Simulation summary

Task: estimate the BLYP result for rock-salt RbH (space group Fm-3m).
Answer: volume per atom 29 Å³/atom
When RbH (Fm-3m) is measured, the volume is 27.35 Å³/atom (298 K, diffraction).

Task: estimate the PBEsol result for SbAs (space group R3m).
Answer: volume per atom 25 Å³/atom
In experiments on SbAs (R-3m), the volume is 25.35 Å³/atom (diffraction).

Q: What does PBE give for CdCr2Se4 spinel?
A: The spin magnetic moment of Cr is 2.86 Bohr magnetons.

Task: estimate the optB88-vdW result for η-TiNi3.
Answer: lattice parameter a 5.094 Å and unit cell dimension c 8.312 Å
When TiNi3 (P63/mmc) is measured, a = 5.109, c = 8.299 Å (η (hexagonal)).

Task: estimate the B3LYP result for rhombohedral CsGeCl3 (remark: it relaxed far from the starting structure).
Answer: calculated energy gap 4.0 eV

Q: What does BEEF-vdW give for minium (Pb3O4)?
A: The calculated E_g (direct) is 1.20 eV.

Q: What does HSEsol give for PrNi5 (space group P6/mmm) (remark: 4f moments left out)?
A: The magnetic moment per atom is 0.4 Bohr magnetons per atom.

Q: What does vdW-DF3-opt2 give for pyrochlore Yb2Ti2O7?
A: The volume per atom is 12 Å³/atom.
Measurements on it find a volume of 11.68 Å³/atom (diffraction).

Q: What does RPBE give for beta-K2SO4-type Ba2SiO4?
A: The calculated energy gap is 4.7 eV.

Q: What does B3LYP give for Bi4GeTe7 (space group P-3m1) (remark: it relaxed far from the starting structure)?
A: The calculated energy gap is 1.5 eV.
When Bi4GeTe7 (P-3m1) is measured, the band gap is 0.22 eV (0 K, intrinsic conductivity against temperature).

Q: What does LAK give for LaIn3 (space group Pm-3m)?
A: The volume per atom is 29 Å³/atom.

Q: What does HSE06+D3 give for defect chalcopyrite ZnGa2S4?
A: The calculated energy gap is 3.7 eV.